First-principles data

compound  space group  system  expt.  method  remark  result
tetragonal ordered InP0.5As0.5  P-4m2  -  -  DFT-PBE  -  lowest optical phonon at the zone centre (negative if imaginary) 57.46 cm⁻¹
Bi2AlGaO6  R-3  at 15 GPa  -  HSE06@PBE  -  calculated smallest direct gap 3.762 eV
cubic Au2Mg  Fd-3m  -  -  DFT-PBE  -  density of states within about 0.2 eV of the Fermi level 0.410 states/eV per atom
orthorhombic ordered W0.5Mo0.5N  Pmma  -  -  PET-OMat-S (machine-learned potential)  -  bulk modulus 351 GPa
Bi2O2Se  I4/mmm  -  -  AM05  -  elastic constant C33 122.0 GPa; elastic constant C44 21.10 GPa
rhombohedral ordered Ga0.8In0.2N  R-3m  under biaxial strain of +1% in the (0001) plane, other dimensions fixed  -  DFT-PBEsol  -  hole mass (harmonic mean over directions) 0.641 m_e; energy relative to the unstrained cell 3.398 meV/atom; mean in-plane stress, positive in tension 5.299 GPa
cubic barium titanate  -  -  BaTiO3 (P4mm): highest zone-centre phonon 515 cm⁻¹ (single crystal, Raman)  MACE-MPA-0+D3(BJ) (machine-learned potential)  without LO-TO splitting  highest zone-center phonon frequency 454 cm⁻¹
trigonal Cu2GaO4Y  P-3m1  -  -  DFT-PBEsol  -  density 5.528 g/cm³; mean distance to the nearest neighbour 1.901 Å; lattice constant a 3.263 Å; lattice constant c 11.39 Å; mean distance from the Y site to its 6 nearest neighbours 2.204 Å
trigonal HgSeTeZn  P3m1  -  -  DFT-r2SCAN  -  volume 29 Å³ per atom
tetragonal Ba2O6SnTi  P4/mmm  -  -  CHGNet 0.3.0 (machine-learned potential)  -  volume 14 Å³ per atom
orthorhombic N5Nb3  Cmcm  +1.2% uniaxial strain parallel to [100]  -  CHGNet 0.3.0 (machine-learned potential)  -  volume 13 Å³ per atom
ordered Hf0.75Ti0.25Se2  -  atomically thin sheet, uniaxial ΔL/L0 = +0.5% along the in-plane direction orthogonal to a shortest lattice vector  -  DFT-HSE06  -  ionization potential 6.0 eV
tetragonal In3PSb2  I4/mmm  +0.8% uniaxial strain parallel to [100]  -  SevenNet-0 (machine-learned potential)  -  energy relative to the unstrained cell 0.166 meV/atom; uniaxial stress, positive in tension 0.253 GPa
trigonal ordered Cd0.5Zn0.5O  P3m1  -  -  DFT-PBEsol  -  volume 14 Å³ per atom
rhombohedral GeSb2Se2Te2  R3m  -  -  DFT-r2SCAN  doubtful: it includes the strain energy of another functional's geometry  formation energy -0.1 eV per atom
orthorhombic GeO8Si2Sn  Pmmm  -  -  PBE+D3  -  formation energy -2.0 eV per atom
TaTiCN  P3m1  -  -  optB86b-vdW  -  calculated band gap 0.0 eV
orthorhombic MoS9Te2  Cmmm  -  -  DFT-PBE  -  density 3.093 g/cm³; mean distance to the nearest neighbour 2.350 Å; lattice constant a 8.103 Å; lattice constant b 17.20 Å; lattice constant c 4.927 Å; mean distance from the S site to its 2 nearest neighbours 2.372 Å
CeNO4  Cmcm  -  -  DFT-PBE  -  formation energy -1.6 eV per atom
hexagonal ordered W0.75Mo0.25Se2  P-6m2  under biaxial strain of -3% in the (0001) plane, other dimensions fixed  -  GFN1-xTB (tight binding)  -  mean electron effective mass 0.58 electron masses
CsCl-type rubidium bromide  -  +1.5% uniaxial strain parallel to [110]  unstrained RbBr (Fm-3m): volume 40.65 Å³/atom (diffraction)  SevenNet-l3i5+D3(BJ) (machine-learned potential)  -  volume 35 Å³ per atom
tetragonal Cu2Ge2HfTi  I4mm  -  -  RPBE  -  density of states within about 0.2 eV of the Fermi level 0.324 states/eV per atom
cubic Ca2CoS6W  Fm-3m  under 8 GPa pressure  -  DFT-PBE  doubtful  density of states within about 0.2 eV of the Fermi level 0.391 states/eV per atom; spin polarisation near the Fermi level 26.85 %
PbAl2SnO6  I-42m  at 10 GPa  -  DFT-PBE  -  lattice constant a 5.252 Å; lattice constant c 7.479 Å; density 7.662 g/cm³; mean distance to the nearest neighbour 1.987 Å; mean distance from the Sn site to its 4 nearest neighbours 2.106 Å